DFT results

C2H8IN (C2/m) | optB88-vdW | lowest zone-center optical phonon frequency (negative if imaginary) 37.33 cm⁻¹
Mg3Au4Ga (P4/mmm) | DFT-r2SCAN | lowest zone-center optical phonon frequency (negative if imaginary) 20.13 cm⁻¹
Zr2SnSiO8 (Imm2) | SevenNet-0+D3(BJ) (machine-learned potential) | lowest zone-center optical phonon frequency (negative if imaginary) 81.12 cm⁻¹
rock-salt TlCl (Fm-3m), -2% biaxial strain in the (110) plane | GAM | lowest zone-center optical phonon frequency (negative if imaginary) 64.24 cm⁻¹ | average ε∞ 3.839 | isotropically averaged refractive index n(λ → ∞) 1.959 [lab value: unstrained TlCl (Pm-3m): electronic permittivity 5.1 (table mostly at 300 K), refractive index 2.198 (at 750 nm)]
MgCd5Se2Te4 (P3m1) | PET-OMat-S (machine-learned potential) | lowest zone-center optical phonon frequency (negative if imaginary) 18.66 cm⁻¹
BNH2 (P43212), at 1.5 GPa | PET-MAD-S 1.6+D3(BJ) (machine-learned potential) | lowest zone-center optical phonon frequency (negative if imaginary) 60.33 cm⁻¹
MgZnS2 (P-4m2), -0.75% biaxial strain in the (001) plane | SevenNet-l3i5 (machine-learned potential) | lowest zone-center optical phonon frequency (negative if imaginary) 101.4 cm⁻¹
Sc2RePt3Si4 (P-4m2) | MACE-MPA-0 (machine-learned potential) | lowest zone-center optical phonon frequency (negative if imaginary) 44.14 cm⁻¹
Mg3Pd3P4 (P-43m) | MACE-MPA-0 (machine-learned potential) | lowest zone-center optical phonon frequency (negative if imaginary) 69.32 cm⁻¹
Ba4As2S (Fd-3m) | DFT-PBEsol | lowest zone-center optical phonon frequency (negative if imaginary) 31.06 cm⁻¹
FeCo5Ge3 (P6_3/mcm) | PET-OMat-S (machine-learned potential) | lowest zone-center optical phonon frequency (negative if imaginary) 50.25 cm⁻¹
FeGe2SeTe2 (Immm) | PET-OMat-S (machine-learned potential) (remark: not the ground state) | lowest zone-center optical phonon frequency (negative if imaginary) -117.0 cm⁻¹
SrTiIrAl (F-43m) | vdW-DF-cx | lowest zone-center optical phonon frequency (negative if imaginary) 123.0 cm⁻¹
Ba2PbTiO6 (Fm-3m), +2% biaxial strain in the (001) plane | DFT-PBEsol | lowest zone-center optical phonon frequency (negative if imaginary) -57.33 cm⁻¹ | average ε∞ 6.255 | isotropically averaged refractive index n(λ → ∞) 2.501
NpPd3 (P6_3/mmc) | DFT-PBEsol | lowest zone-center optical phonon frequency (negative if imaginary) 57.91 cm⁻¹
MoSiC2 (P-4m2), at 7.5 GPa | SevenNet-0 (machine-learned potential) | lowest zone-center optical phonon frequency (negative if imaginary) 156.5 cm⁻¹